Computed values

With OFR2, we obtain for cubic RhMgIn3 in Pm-3m a N(E) within ~0.2 eV of E_F of 0.472 states/eV per atom.

With DFT (LDA), we obtain for anticotunnite Li2O (-3% (100) biaxial strain) a theoretical lowest direct bandgap of 6.335 eV.

With DFT-PBEsol, we obtain for tetragonal YHfGe in P4/nmm (using the YTiGe cell parameters) an elastic stiffness coefficient c33 of 253.8 GPa, an elastic stiffness coefficient c44 of 49.69 GPa, a Poisson's ratio (Voigt–Reuss–Hill average) of 0.316, a polycrystalline longitudinal sound velocity of 4.620 km/s, a polycrystalline transverse sound velocity of 2.398 km/s and a Debye temperature from elastic constants of 292.7 K.

Calculations on CaLaAgSe3 in P21/m with DFT-PBEsol yield a conduction-band effective mass of 0.46 m_e.

Calculations on orthorhombic ZrGeO4 in Cmmm with DFT-r2SCAN yield a m_h* (harmonic average over directions) of 1.709 m_e, a G_H of 113.0 GPa, an isotropic Young's modulus in the Voigt–Reuss–Hill (VRH) scheme of 290.9 GPa, a Poisson's ratio (Voigt–Reuss–Hill average) of 0.287 and a polycrystalline longitudinal sound velocity of 8.179 km/s.

Calculations on trigonal AuPbBi in P3m1 with TM (remark: doubtful: it includes the strain energy of another functional's geometry) yield a formation energy from the elements of 0.1 eV/atom.

With DFT (LDA), we obtain for monoclinic GaAsAl4N2P4 in Cm a conduction-band effective mass of 0.40 m_e.

Calculations on trigonal YAgMo2O8 in P-3m1 with PET-MAD-S 1.6+D3(BJ) (machine-learned potential) yield a lowest ω_opt(Γ) (< 0 if imaginary) of -45.17 1/cm.

Calculations on Ti2AlC MAX phase in P63/mmc (-1% uniaxial strain along [0001]) with DFT-r2SCAN yield an atomic volume of 14 Å^3/atom.

With r²SCAN+D3(BJ), we obtain for monoclinic C6H9N3S2 in P2_1 (-2.4% (001) biaxial strain) a conduction-band effective mass of 2.46 m_e.

Calculations on orthorhombic Co2Au6Ni in Fmmm with PBEsol+DMFT yield a theoretical energy gap of 0.0 eV.

With DFT-PBEsol, we obtain for monoclinic K2AcBiTe4 in P2/m (remark: doubtful) a conduction-band effective mass of 0.23 m_e.

With DFT-PBEsol, we obtain for tetragonal LuGaSn2 in P4/nmm a N(E) within ~0.2 eV of E_F of 0.414 states/eV per atom.

With TM, we obtain for cubic Lu6In2N in Fm-3m a N(E) within ~0.2 eV of E_F of 0.872 states/eV per atom.

Calculations on rhombohedral Au2AlGaO4 in R-3m with DFT-HSE06 yield a density ρ of 9.945 g/cm³, a nearest-neighbor distance averaged over all atoms of 1.993 angstrom, a cell parameter a of 2.960 angstrom, a length of lattice vector c of 36.61 angstrom and an average of the 2 shortest interatomic distances from the Au site of 2.086 angstrom.

With evGW0@PBEsol, we obtain for trigonal BaAl2Hf2O8 in P-3 a theoretical energy gap of 6.3 eV.

Calculations on hexagonal Zn4AlGaO7 in P6_3/mmc (+3% (0001) biaxial strain) with CHGNet 0.3.0+D3(BJ) (machine-learned potential) yield an atomic volume of 12 Å^3/atom.

Calculations on orthorhombic HfZrTi6Ge4 in Amm2 with DFT-HSE06 yield a N(E) within ~0.4 eV of E_F of 0.751 states/eV per atom.

With PET-OMat-S+D3(BJ) (machine-learned potential), we obtain for orthorhombic HfZrSe10 in Amm2 (-3.6% (001) biaxial strain) a strain energy E_s of 23.21 meV atom⁻¹ and an average in-plane normal stress (+ tensile, − compressive) of -4.321 GPa.

With DFT-r2SCAN, we obtain for hexagonal Mn4C2PSe in P-6m2 an elastic stiffness coefficient c13 of 75.96 GPa, an elastic stiffness coefficient c33 of 236.4 GPa, an elastic stiffness coefficient c44 of 75.14 GPa, a largest single-site spin moment (m_max) of 2.919 μ_B, a Poisson's ratio (Voigt–Reuss–Hill average) of 0.241 and a polycrystalline longitudinal sound velocity of 5.870 km/s.

Calculations on cubic PuSi in F-43m with DFT (LDA) (remark: not the ground state; without LO-TO splitting) yield a top zone-centre optical mode of 257 1/cm.

Calculations on rhombohedral Pt2CuAl4 in R-3m with DFT-PBEsol yield a formation energy from the elements of -0.8 eV/atom.

Calculations on orthorhombic Cs2PdO2 in Immm with DFT-PBEsol yield an atomic volume of 20 Å^3/atom.

Calculations on tetragonal PbSnZnS3 in I4mm with DFT-PBEsol (remark: without LO-TO splitting) yield a top zone-centre optical mode of 319 1/cm.

Calculations on trigonal Cd7BeS6Se2 in P3m1 with SevenNet-0 (machine-learned potential) yield a bulk modulus of 53 GPa.

With DFT-r2SCAN, we obtain for Pb in I4/mmm a theoretical energy gap of 0.0 eV. Measurements on Pb (phase not stated) find a band gap of 0 eV (a metal, no gap).

Calculations on Sc3Ir2Ag3 in P-62m with MS-PBEl yield a N(E) within ~0.2 eV of E_F of 0.436 states/eV per atom.

Calculations on tetragonal Zr2MnIr2NiAl2 in P-4m2 with HSE03 yield an atomic volume of 15 Å^3/atom.

Calculations on CaZn2O3 in P3m1 (at 12 GPa) with GW (G₀W₀@PBE) yield a theoretical energy gap of 2.5 eV.

Calculations on hexachlorobenzene (C6Cl6) with DFT (LDA) (remark: doubtful: it includes the strain energy of another functional's geometry) yield a formation energy from the elements of -0.1 eV/atom. When C6Cl6 (P21/c) is measured, the formation enthalpy is -127.6 kJ/mol, or -0.1102 eV/atom (298 K, quoted from CRC Handbook).

With BLYP, we obtain for hexagonal Fe5Si in P-62m (under biaxial strain of +1% in the (0001) plane, other dimensions fixed) a theoretical energy gap of 0.0 eV.

With HSE06+D3, we obtain for GeI3 in R-3 (+1.5% biaxial strain in the (10-10) plane) a theoretical lowest direct bandgap of 3.010 eV, a strain energy E_s of 0.371 meV atom⁻¹ and an average in-plane normal stress (+ tensile, − compressive) of 0.109 GPa.